First-principles data

- LiMn(SO4)F [P-1]: DFT-r2SCAN largest site-resolved magnetic moment 4.18 μB, volume magnetization μ0M 0.00 T, E(lowest non-FM order) − E(FM) -15 meV per magnetic atom
- K2PtP2 [Cmcm]: DFT-PBE ρ 3.88 g cm⁻³, energy relative to competing phases -136 meV/atom, E_coh per atom 3.42 eV per atom
- LaIBr2 [Cmcm]: r2SCAN+rVV10 calculated bandgap energy 2.59 eV
- RbVO2 [I-42d]: r2SCAN+U+rVV10 largest site-resolved magnetic moment 1.47 μB, volume magnetization μ0M 0.35 T, E(lowest non-FM order) − E(FM) 9 meV per magnetic atom
- NiNbSe3 [P21/m]: r2SCAN+rVV10 calculated bandgap energy 0.00 eV
- La2NiO4 [Cmce]: DFT-PBE largest site-resolved magnetic moment 1.31 μB, volume magnetization μ0M 0.00 T, E(lowest non-FM order) − E(FM) -189 meV per magnetic atom; vs observed: ordered moment = 1.7 μB (for Ni, roughly, by neutron diffraction)
- ZrCrP [P4/nmm]: DFT-r2SCAN largest site-resolved magnetic moment 2.51 μB, volume magnetization μ0M 0.00 T, Fermi-level spin polarization magnitude 0.0 %, E(lowest non-FM order) − E(FM) -285 meV per magnetic atom
- Gd3LuS6 [Pmma]: r2SCAN+rVV10 enthalpy of formation -2.36 eV per atom
- ScOBr [Pmmn]: rev-vdW-DF2 ρ 3.84 g cm⁻³, energy relative to competing phases -34 meV/atom
- ZnCN2 [I-42d]: r2SCAN+rVV10 ρ 3.42 g cm⁻³, energy relative to competing phases -121 meV/atom, E_coh per atom 4.91 eV per atom
- ThIr2P2 [P3121]: DFT-r2SCAN ρ 12.15 g cm⁻³, E_coh per atom 6.40 eV per atom, density of states at the Fermi level 0.419 per eV per atom
- LaTh2PS4 [P212121]: r2SCAN+rVV10 volume 23.6 Å3/atom
- BaCrRuH6 [Cc]: DFT-r2SCAN volume 11.4 Å3/atom
- SrHg2Tl [Fm-3m]: DFT-r2SCAN enthalpy of formation -0.42 eV per atom
- K2CuIO6 [P-3m1]: DFT-r2SCAN largest site-resolved magnetic moment 0.92 μB, volume magnetization μ0M 0.00 T, E(lowest non-FM order) − E(FM) -5.3 meV per magnetic atom
- L12 VNi3: DFT-r2SCAN bulk modulus B0 224 GPa